Computed values

When Ce3Al (P63/mmc) is measured, the volume is 29.27 Å³/atom (diffraction). When hexagonal Ce<sub>3</sub>Al is calculated with revPBE, the average volume per atom is 26.7 Å³ per atom.
As measured, Ba2InSbSe5 (Cmc21) has a volume of 29.56 Å³/atom (153 K, diffraction). We ran vdW-DF2 on Ba<sub>2</sub>InSbSe<sub>5</sub> in Cmc2<sub>1</sub>, no. 36 and found that its average volume per atom is 33.6 Å³ per atom.
When AgInS2 (I-42d) is measured, the volume is 24.16 Å³/atom (diffraction). When tetragonal silver indium sulfide is calculated with r2SCAN meta-GGA, the average volume per atom is 24.6 Å³ per atom.
Experimentally, Na2Ta4O11 (R-3c) has a volume of 11.99 Å³/atom (diffraction). When natrotantite (Na<sub>2</sub>Ta<sub>4</sub>O<sub>11</sub>) is calculated with BEEF-vdW, the average volume per atom is 12.4 Å³ per atom.
In experiments on CuFeS2 (I-42d), the volume is 18.22 Å³/atom (diffraction). We ran LAK on CuFeS<sub>2</sub> (copper iron sulfide) in I-42d, no. 122 and found that its average volume per atom is 19.2 Å³ per atom.
Measurements on Na3VB6O13 (P212121) find a volume of 10.77 Å³/atom (273 K, diffraction). When Na<sub>3</sub>VB<sub>6</sub>O<sub>13</sub> in P2<sub>1</sub>2<sub>1</sub>2<sub>1</sub>, no. 19 is calculated with PBE+U (remark: it relaxed far from the starting structure), the average volume per atom is 11.3 Å³ per atom.
Measurements on InBr3 (C2/m) find a volume of 30.33 Å³/atom (diffraction). When InBr<sub>3</sub> (indium(III) bromide) in C2/m, no. 12 is calculated with vdW-DF3-opt2, the average volume per atom is 30.9 Å³ per atom.
As measured, HfO2 (P21/c) has a volume of 11.53 Å³/atom (diffraction). We ran DFT (PBEsol) on monoclinic HfO2 in P21/c and found that its average volume per atom is 11.4 Å³ per atom.